## wurtzite CdO (space group P63mc), neutral Xe interstitial, 36-atom cell
HSE results
theoretical widest gap in the density of states around E_F: 0.753 eV
theoretical E_LUMO − E_HOMO: 0.753 eV
lab value: undoped CdO (Fm-3m): band gap = 0.8 eV